{"formula": "ZrCd2Sb", "sg": "I-4m2", "xc": "PBEsol", "remark": "without LO-TO splitting", "top zone-centre optical mode [cm⁻¹]": 168}
{"formula": "Nb2Co4AlGa", "sg": "I-4m2", "xc": "r2SCAN", "remark": "doubtful: a missing or small moment may come from starting with too little spin, or none", "relative energy taking the P4/mmm atomic ordering with 100% unlike-species pairs as zero [meV atom⁻¹]": 253.8}
{"formula": "CdCrSi4O10", "sg": "P4/ncc", "case": "on the lattice of MgCrSi4O10", "xc": "r2SCAN", "net magnetization [Bohr magnetons per atom]": 0.25}
{"formula": "Ba3Mg2Cu2As4", "sg": "P-3m1", "case": "+1% uniaxial strain along [11-20]", "xc": "PBEsol", "atomic volume [Å³/atom]": 25.3}
{"formula": "C6H6S6", "sg": "P2_1/c", "case": "at 4.5 GPa", "xc": "r2SCAN", "remark": "doubtful", "hole eff. mass (directional harmonic avg.) [m_0]": 3.339}
{"formula": "ZnIn2Se4", "sg": "R3m", "case": "+1% biaxial strain in the (0001) plane", "xc": "SevenNet-0+D3(BJ) (machine-learned potential)", "strain energy Es [meV atom⁻¹]": 1.232, "mean in-plane normal stress in the tension-positive convention [GPa]": 0.737}
{"formula": "NbRuN", "sg": "P4/nmm", "xc": "BEEF-vdW", "lowest zone-centre optic mode frequency (negative when imaginary) [cm⁻¹]": 87.23}
{"formula": "In4NSb3", "sg": "I-42m", "xc": "PBEsol", "atomic volume [Å³/atom]": 28.5}
{"formula": "MgFeIrSn", "sg": "F-43m", "xc": "rSCAN", "atomic volume [Å³/atom]": 15.7}
{"formula": "Pt10CdIn", "sg": "Cmmm", "case": "+1.6% biaxial strain in the (001) plane", "xc": "PET-MAD-S 1.6 (machine-learned potential)", "atomic volume [Å³/atom]": 16.1}
{"formula": "MgPb3Se4", "sg": "P-43m", "xc": "GW (G0W0@r²SCAN)", "theoretical minimum direct band gap [eV]": 1.625}
{"formula": "Cu4AlInS6", "sg": "Cm", "case": "+2% uniaxial strain along [001], other dimensions held", "xc": "HISS", "theoretical band-gap energy [eV]": 0.00}
{"formula": "SrSn2Se3", "sg": "Immm", "case": "-1.2% uniaxial strain along [010]", "xc": "mBJ", "theoretical band-gap energy [eV]": 0.96}
{"formula": "Cr2Co", "sg": "Fd-3m", "xc": "PBEsol", "density of electronic states g(E) within roughly 0.2 eV on either side of the Fermi level [states/eV per atom]": 1.066}
{"formula": "YZr2Co3", "sg": "P4/mmm", "xc": "EV93", "remark": "doubtful", "density of electronic states g(E) within roughly 0.2 eV on either side of the Fermi level [states/eV per atom]": 0.510, "maximum local spin moment [μ_B]": 1.049}
{"formula": "Zr4VMo5Ir2", "sg": "Amm2", "case": "+3.6% shear strain between [100] and [001]", "xc": "MS1", "density of electronic states g(E) within roughly 0.4 eV on either side of the Fermi level [states/eV per atom]": 0.786}
{"formula": "AuGaTe2", "sg": "I-42d", "xc": "PBEsol", "formation energy per atom [eV atom⁻¹]": -0.20}
{"formula": "Sc6Bi2SbTe3", "sg": "C2/m", "xc": "MS1", "density of electronic states g(E) within roughly 0.4 eV on either side of the Fermi level [states/eV per atom]": 0.538}
{"formula": "Co10CuNi", "sg": "Cm", "xc": "PBEsol", "density of electronic states g(E) within roughly 0.4 eV on either side of the Fermi level [states/eV per atom]": 0.990, "degree of spin polarisation around EF [%]": -51.02, "maximum local spin moment [μ_B]": 1.590}
{"formula": "Hf2WCr2Mo", "sg": "C2/m", "xc": "RPA@r²SCAN", "formation energy per atom [eV atom⁻¹]": -0.10}
{"formula": "KNa2Ag3O6", "sg": "C2/m", "xc": "r²SCAN+D4", "theoretical minimum direct band gap [eV]": 0.938}
{"formula": "Cd3HgS3Se", "sg": "P4/mmm", "xc": "vdW-DF2", "atomic volume [Å³/atom]": 23.7}
{"formula": "VHf2SeS5", "sg": "Cm", "xc": "r²SCAN+rVV10", "maximum local spin moment [μ_B]": 1.179}
{"formula": "HfTi2N3", "sg": "C2/m", "xc": "r2SCAN", "atomic volume [Å³/atom]": 10.3}
{"formula": "BaPtO3", "sg": "P6_322", "xc": "HSE06", "atomic volume [Å³/atom]": 17.2}
{"formula": "LiAlSnSe4", "sg": "I-4", "xc": "HSE06", "density ρ [g/cm³]": 4.138, "mean nearest-neighbour (NN) spacing [angstrom]": 2.443, "a-axis lattice constant [angstrom]": 5.926, "lattice parameter c [angstrom]": 10.71, "average distance from the Li site to its 4 nearest neighbors [angstrom]": 2.582}
{"formula": "ZnAs2", "sg": "Pa-3", "xc": "HSE06", "theoretical band-gap energy [eV]": 0.00, "expt.": "ZnAs2 (monoclinic, P21/c): band gap 1.05 eV (exciton optical spectroscopy)"}
{"formula": "Ta4Se3S5", "sg": "Cm", "case": "Cm order with 58% unlike pairs", "xc": "HSE06+D3(BJ)", "density of electronic states g(E) within roughly 0.4 eV on either side of the Fermi level [states/eV per atom]": 0.364}
{"formula": "Cu2RhCo4Ni", "sg": "P4/mmm", "xc": "PBEsol", "bulk elastic modulus [GPa]": 217}
{"formula": "Ti2CrCoPt2Al2", "sg": "Pmmm", "xc": "PET-OMat-S (machine-learned potential)", "formation energy per atom [eV atom⁻¹]": -0.65}
{"formula": "FePdCu2", "sg": "I-4m2", "case": "spins parallel", "xc": "LDA", "net magnetization [Bohr magnetons per atom]": 0.80}
{"formula": "YRu3AlSn", "sg": "P-6m2", "xc": "PBEsol", "density ρ [g/cm³]": 8.345, "mean nearest-neighbour (NN) spacing [angstrom]": 2.659, "a-axis lattice constant [angstrom]": 5.527, "lattice parameter c [angstrom]": 4.045, "average distance from the Sn site to its 6 nearest neighbors [angstrom]": 2.616}